r²SCAN run on Cd2 S3 Se1 Zn2 (P3m1, #156) finished: Hill shear modulus = 22.70 GPa, VRH Young's modulus = 60.86 GPa, c11 = 90.52 GPa, c12 = 47.91 GPa, c13 = 43.54 GPa
SevenNet-0 (machine-learned potential) run on Al1 In4 Sb5 (I4̄, #82) finished: Hill shear modulus = 12.64 GPa, VRH Young's modulus = 34.25 GPa, c11 = 54.42 GPa, c12 = 31.03 GPa, c13 = 32.93 GPa, c33 = 52.85 GPa
PBE+D3(BJ) run on Al1 Li1 S2 (R3m, #160) finished: Hill shear modulus = 20.63 GPa, VRH Young's modulus = 54.13 GPa, c11 = 97.25 GPa, c12 = 40.61 GPa, c13 = 23.89 GPa
MACE-MPA-0 (machine-learned potential) run on TaV4CN4 (P3m1) finished: Hill shear modulus = 107.0 GPa, VRH Young's modulus = 285.1 GPa, c11 = 457.6 GPa, c12 = 188.0 GPa, c13 = 180.7 GPa, c33 = 536.9 GPa
MACE-MPA-0 (machine-learned potential) run on Ge1 Si3 (P4̄m2, #115) finished: Hill shear modulus = 45.68 GPa, VRH Young's modulus = 115.1 GPa, c11 = 150.7 GPa, c12 = 28.00 GPa, c13 = 59.93 GPa, c33 = 122.3 GPa
MACE-MPA-0 (machine-learned potential) run on Hf1 O10 Zr4 (R3̄m, #166) finished: Hill shear modulus = 85.82 GPa, VRH Young's modulus = 229.4 GPa, c11 = 345.8 GPa, c12 = 148.5 GPa, c13 = 206.4 GPa, c33 = 290.7 GPa
DFT-LDA run on Cr1 Li1 O2 (C2/m, #12) finished: Hill shear modulus = 88.97 GPa, VRH Young's modulus = 222.2 GPa, largest atomic spin magnetic moment = 2.094 μB, Poisson's ratio (Hill) = 0.249, longitudinal sound speed in the polycrystalline material = 7.534 km s⁻¹, polycrystalline transverse sound velocity = 4.358 km s⁻¹ [experiment: Cr1 Li1 O2 (R-3m): ordered moment = 2.68 μB (for Cr, give or take 0.13)]
GGA-PBE run on zinc-blende CdS (F4̄3m, #216) finished: Hill shear modulus = 17.77 GPa, VRH Young's modulus = 48.04 GPa, energy relative to wurtzite = 1.19 meV atom⁻¹, Poisson's ratio (Hill) = 0.352, longitudinal sound speed in the polycrystalline material = 4.100 km s⁻¹ [experiment: CdS (P63mc): Young's modulus = 45 GPa, Poisson's ratio = 0.38; CdS (hexagonal, P63mc): shear modulus = 15 GPa (293 K, polycrystal average from single-crystal data); CdS (hexagonal, point group 6mm, P63mc): longitudinal speed of sound = 4500 m/s (single crystal, extensional mode)]
DFT-LDA run on Ba1 Bi2 Ca2 (P3̄m1, #164) finished: Hill shear modulus = 17.10 GPa, VRH Young's modulus = 43.60 GPa, c11 = 55.26 GPa, c12 = 25.38 GPa, c13 = 23.33 GPa
SevenNet-l3i5 (machine-learned potential) run on C4 Nb1 Ta3 (P2/c, #13) finished: Hill shear modulus = 158.6 GPa, VRH Young's modulus = 407.9 GPa, maximum zone-centre vibrational frequency of the computational cell = 636.1 cm-1, configurational energy (I4/mmm ordering taken as zero) = -0.407 meV atom⁻¹, Poisson's ratio (Hill) = 0.286, longitudinal sound speed in the polycrystalline material = 6.487 km s⁻¹
GGA-PBE run on alpha-quartz SiO₂ (P3₁21, #152) finished: Hill shear modulus = 41.79 GPa, VRH Young's modulus = 86.59 GPa, c11 = 81.21 GPa, c12 = -1.36 GPa, c13 = 8.07 GPa [experiment: shear modulus = 29.47 GPa (quartz, single crystal, for shear mode of quartz microbalance plate, not isotropic average), Young's modulus = 76 GPa (quartz, single crystal, whisker, tensile along whisker axis), C11 = 85.1 GPa (α-quartz, single crystal), C12 = 7 GPa (α quartz, single crystal), C13 = 11.8 GPa (α-quartz, single crystal, 294 K)]
SevenNet-0 (machine-learned potential) run on Ge1 Hf1 O8 Sn2 (Cm, #8) finished: Hill shear modulus = 47.83 GPa, VRH Young's modulus = 129.8 GPa, Poisson's ratio (Hill) = 0.357, longitudinal sound speed in the polycrystalline material = 5.808 km s⁻¹, polycrystalline transverse sound velocity = 2.741 km s⁻¹, θD from elastic constants = 386.6 K
PET-MAD-S 1.6 (machine-learned potential) run on Mo2 Ta1 W1 (P2/m, #10) finished: Hill shear modulus = 94.09 GPa, VRH Young's modulus = 243.4 GPa, Poisson's ratio (Hill) = 0.293, longitudinal sound speed in the polycrystalline material = 4.762 km s⁻¹, polycrystalline transverse sound velocity = 2.575 km s⁻¹, θD from elastic constants = 337.5 K
PET-MAD-S 1.6 (machine-learned potential) run on Cs2 Te1 (P6₃/mmc, #194) finished: Hill shear modulus = 6.87 GPa, VRH Young's modulus = 17.92 GPa, c11 = 29.62 GPa, c12 = 20.41 GPa, c13 = 4.98 GPa, c33 = 23.63 GPa
SevenNet-l3i5 (machine-learned potential) run on NaCl-type CuO finished: Hill shear modulus = 36.07 GPa, VRH Young's modulus = 101.1 GPa, c11 = 190.9 GPa, c12 = 162.4 GPa, c44 = 65.88 GPa, Poisson's ratio (Hill) = 0.402 [experiment: CuO (C2/c): shear modulus = 47 GPa (polycrystal, measured elastic data extrapolated to full density), Young's modulus = 125 GPa (polycrystal, measured elastic data extrapolated to full density), Poisson's ratio = 0.31 (polycrystal, measured elastic data extrapolated to full density)]
r²SCAN run on hexagonal-diamond Ge (P63/mmc) finished: Hill shear modulus = 54.08 GPa, VRH Young's modulus = 129.3 GPa, c11 = 150.9 GPa, c12 = 37.26 GPa, c13 = 22.13 GPa, c33 = 171.2 GPa [experiment: Ge (Fd-3m): shear modulus = 54.8 GPa, Young's modulus = 132 GPa]